Calculations on GeSn5 (space group P3m1) (-4.5% uniaxial strain along [0001], other dimensions held) with RPBE yield a calculated bandgap of 0.00 eV.
Calculations on CdZnTe2 (space group P3m1) with PET-OMat-S (machine-learned potential) yield a second-order elastic constant C44 of 14.53 GPa.
Calculations on rhombohedral Cs1 F2 Na1 (space group R-3m, rhombohedral) with HSE06@PBE yield a calculated direct band gap of 7.525 eV.
With PBE, we obtain for monoclinic C6 Nb3 Ta2 Ti1 (space group Pm, monoclinic) (remark: doubtful: it includes the strain energy of another functional's geometry) a ΔHf of -0.71 eV/atom.
Calculations on tetragonal Al2 Ir1 (space group P4/mmm, tetragonal) with MS2 yield a volume per atom of 16.9 Å^3/atom.
With PBE, we obtain for trigonal C4 Si3 Ta1 (space group P3m1, trigonal) (uniaxial strain ε = -1.6% along [0001]) a D(E) averaged from about 0.2 eV below to about 0.2 eV above EF of 0.323 states/eV per atom.
With PBEsol, we obtain for trigonal Cd1 O2 Zn1 (space group P3m1, trigonal) a ΔHf of -1.21 eV/atom.
With PBE, we obtain for monoclinic Ge3 Si1 (space group C2/m, monoclinic) a ΔHf of 0.01 eV/atom.
Calculations on cubic Co3 Ni1 Si8 (space group Pm-3m, cubic) (uniaxial strain ε = +2% along [110]) with PET-OMat-S (machine-learned potential) yield a volume per atom of 12.9 Å^3/atom.
Calculations on trigonal Ba1 Si2 (space group P-3m1, trigonal) (keeping the CaSi2 lattice) with PBE+SOC yield a D(E) averaged from about 0.2 eV below to about 0.2 eV above EF of 0.381 states/eV per atom.
With MACE-MPA-0+D3(BJ) (machine-learned potential), we obtain for monoclinic In1 N4 Sc1 Y2 (space group P2/m, monoclinic) (-1.5% biaxial strain parallel to (010)) a strain energy Es of 7.146 meV atom⁻¹ and a direction-averaged in-plane stress σip (positive for tension) of -5.907 GPa.
With PBEsol, we obtain for orthorhombic Al1 La1 O3 (space group Imma, orthorhombic) (P = 8 GPa) a volume per atom of 10.4 Å^3/atom. In the lab, Al1 La1 O3 (Pm-3m) at ambient pressure shows a volume of 11.08 Å³/atom (diffraction).
With r²SCAN, we obtain for tetragonal Co1 Fe1 Pt2 (space group P4/mmm, tetragonal) (remark: doubtful: it includes the strain energy of another functional's geometry) a ΔE relative to Cmmm of 7.92 meV atom⁻¹.
Calculations on Ga4PAsSb2 (space group Pm) with PBE yield a Debye temperature from elastic constants of 293.5 K.
Calculations on trigonal Hg1 Te1 (space group P3221, trigonal) (+0.5% biaxial strain parallel to (0001)) with PBE (remark: doubtful) yield a direction-averaged optical dielectric constant of 13.72 and a mean long-wavelength refractive index of 3.704. As measured, unstrained Hg1 Te1 (F-43m) has a refractive index of 3.7. As measured, unstrained Hg1 Te1 (zincblende, F-43m) has an electronic permittivity of 14.
With revPBE, we obtain for hcp Rh a lowest zone-center optical phonon frequency (negative if imaginary) of 144.5 cm^-1.
Calculations on tetragonal Al6 Nb1 W1 (space group P4/mmm, tetragonal) (P = 8 GPa) with WC yield a D(E) averaged from about 0.2 eV below to about 0.2 eV above EF of 0.431 states/eV per atom.
With PBE, we obtain for YAH (YAlO3) (+4.5% biaxial strain parallel to (11-20)) a strain energy Es of 39.50 meV atom⁻¹ and a direction-averaged in-plane stress σip (positive for tension) of 11.63 GPa.
With HSE06, we obtain for RbO4Cl (space group F-43m) (on the lattice of CsO4Cl) a calculated bandgap of 6.72 eV.
With PW91, we obtain for tetragonal Na2 Nb1 O6 Ta1 (space group P4/mmm, tetragonal) (sheared by +2.25% between the [001] and [100] axes) a calculated direct band gap of 2.091 eV.
With PBE, we obtain for orthorhombic Al1 Bi2 In3 Sb2 (space group Fmm2, orthorhombic) (uniaxial strain ε = -1% along [010]) a unit-cell edge length a of 9.683 Å, a cell length b of 9.584 Å, a c-axis lattice parameter of 10.21 Å, a density ρ of 7.237 g/cm³, a mean nearest-neighbour distance of 2.954 Å and a minimum first-shell distance around Al of 2.843 Å.
With PBE, we obtain for monoclinic As4 Ru1 (space group P21/c, monoclinic) ((100) in-plane biaxial strain of +2%, no out-of-plane cell relaxation) a mean nearest-neighbour distance of 2.486 Å, a minimum first-shell distance around As of 2.471 Å and a maximum distance from As to its first-shell neighbors of 2.646 Å.
Calculations on rhombohedral Al2 Bi1 O6 Sc1 (space group R3, rhombohedral) with r²SCAN (remark: doubtful: it includes the strain energy of another functional's geometry) yield a ΔHf of -2.90 eV/atom.
Calculations on Co (space group Fm-3m) with PBE yield a D(E) averaged from about 0.2 eV below to about 0.2 eV above EF of 1.126 states/eV per atom, a Fermi-surface average of vF of 3.798 10⁵ m/s, a spin polarization near the Fermi level of -73.50 % and a largest single-site spin moment (m_max) of 1.669 μB. Experiment gives Co (cubic close-packed (fcc), nanocrystalline, Fm-3m) an ordered moment of 1.8 μB (film, 21.6 nm, for Co, 300 K, SQUID magnetometry).
With PBE, we obtain for rhombohedral Al1 B1 Sb2 (space group R3m, rhombohedral) ((0001) in-plane biaxial strain of +1%, no out-of-plane cell relaxation) a mean nearest-neighbour distance of 2.417 Å, a minimum first-shell distance around Al of 2.599 Å and a maximum distance from Al to its first-shell neighbors of 2.705 Å.
With PBEsol, we obtain for rhombohedral C8 Ta4 W3 Zr1 (space group R3m, rhombohedral) (-2.4% biaxial strain parallel to (0001)) (remark: doubtful) a strain energy Es of 22.74 meV atom⁻¹.
With PBEsol, we obtain for monoclinic S4 Sn1 Zr1 (space group Pc, monoclinic) a volume per atom of 20.4 Å^3/atom.
Calculations on orthorhombic Ag2 Cu7 Ni1 Pt2 (space group Pmm2, orthorhombic) (+1% biaxial strain parallel to (001)) with EAM (force field) yield a volume per atom of 13.0 Å^3/atom.
Calculations on rhombohedral Mo1 N2 V1 (space group R-3m, rhombohedral) (keeping the ZrMoN2 lattice) with PBE yield a mean nearest-neighbour distance of 2.216 Å and a ⟨d⟩ from the V site to its 6 NNs of 2.201 Å.
With r²SCAN, we obtain for trigonal Cd1 Hg1 S1 Te1 (space group P3m1, trigonal) (+1.6% biaxial strain parallel to (0001)) a volume per atom of 31.2 Å^3/atom.
Calculations on rhombohedral Bi2 Se1 Te2 (space group R-3m, rhombohedral) with SevenNet-0+D3(BJ) (machine-learned potential) yield a lowest zone-center optical phonon frequency (negative if imaginary) of 32.98 cm^-1.
With rev-vdW-DF2, we obtain for cubic Cl6 Cs1 K1 Sn1 (space group F-43m, cubic) (uniaxial strain ε = -0.8% along [001]) a strain energy Es of 0.087 meV atom⁻¹ and a uniaxial normal stress (compression negative) of -0.119 GPa.